Calculated properties

- NbCoGe (F-43m), neutral point defect Co_i, supercell of 48 atoms: GGA-PBEsol (remark: doubtful: the moment doesn't fit the electron count, so bands are partly filled on this k-mesh) net spin moment of the cell 1.998 μB, largest spin moment on one atom 1.238 μB
- Mg4RhAu (P2/m): PBEsol+DMFT largest lasting moment of a d shell in the paramagnet 0.060 μB, largest instantaneous moment of a d shell 0.928 μB, mass enhancement of the quasiparticles 1.046
- Ba2CaMgCd2P2As2 (Cm): r2SCAN meta-GGA bulk modulus 50 GPa
- Sc8CN3S3 (R-3m), neutral point defect S_C, 60-atom simulation cell, with respect to the elemental phases: r2SCAN meta-GGA formation energy -1.51 eV
- KCl2 (C2/m), (010) surface, 10.8 Å film: TASK electron affinity 3.31 eV
- Sr4SbAs (P4/mmm): r2SCAN meta-GGA lattice constant a 5.385 Å, lattice constant c 7.662 Å
- Nb2Pt (I4/mcm), (101)-oriented surface, thickness t = 10.0 Å: r2SCAN meta-GGA work function 4.32 eV
- Ag3Au3In2 (C2): r2SCAN meta-GGA density 12.92 g/cm³, mean distance to the nearest neighbour 2.911 Å, lattice constant a 5.993 Å, lattice constant b 16.41 Å, lattice constant c 5.981 Å, β of the conventional cell 91.18 °
- YTlSeTe (P-6m2), (11-20)-oriented surface, thickness t = 4.2 Å: HSE06 hybrid DFT calculated band gap 2.92 eV
- TcPtO4 (P21/c): r2SCAN meta-GGA volume 10.9 Å³/atom
- LiFePb2O6 (R3): MS-B86bl (remark: doubtful: the cell isn't fully relaxed) volume 11.9 Å³/atom
- InGa3N2As2 (Cmm2), neutral point defect V_Ga (site 2 of 2), supercell of 32 atoms: r²SCAN-L density of states within about 0.4 eV of the Fermi level 0.188 states/eV per atom
- Rh4Co (C2/m), (001)-oriented surface, thickness t = 5.6 Å: PBEsol+DMFT largest lasting moment of a d shell in the paramagnet 1.104 μB, largest instantaneous moment of a d shell 1.756 μB, mass enhancement of the quasiparticles 1.760
- La2Ni3AlGe4 (P-4m2): PBEsol+DMFT largest lasting moment of a d shell in the paramagnet 0.057 μB, largest instantaneous moment of a d shell 1.005 μB
- AgCu (P4mm), Li substituting for Ag (site 2 of 5), 1 in 20: GGA-PBEsol density of states within about 0.4 eV of the Fermi level 0.285 states/eV per atom
- CaLa2Cu3 (P4/mmm), Sr substituting for La, 1 in 8: rMS-RPBEl density of states within about 0.4 eV of the Fermi level 0.775 states/eV per atom
- CdSbP (C2), (100)-oriented surface, thickness t = 6.6 Å: HSE06 hybrid DFT calculated band gap 0.41 eV
- YB2C (Pbam): GGA-PBEsol (remark: without LO-TO splitting) highest zone-center phonon 1093 cm-1
- Zr3TiAs4 (P3m1): MACE-MPA-0 (machine-learned potential) bulk modulus 115 GPa
- HfB12 (hafnium dodecaboride) (Fm-3m): r2SCAN meta-GGA lattice constant a 7.372 Å [experiment: a = 7.377 Å]
- Fe4Co (P-3m1), (10-10)-oriented surface, thickness t = 6.3 Å: HSE06 hybrid DFT (remark: doubtful) work function 4.62 eV
- Li2PbGeS3Se (Cm), (010)-oriented surface, thickness t = 9.2 Å: r2SCAN meta-GGA electron affinity 2.94 eV
- CaBi2F8, (100)-oriented film, thickness: approx. 8 Å, indexing: ordered cell, substitution: H for outermost F: HSE06 hybrid DFT electron affinity 2.50 eV
- Zr2TiIr2In3 (Amm2), (010) surface, 12.9 Å film: GGA-PBEsol work function 3.97 eV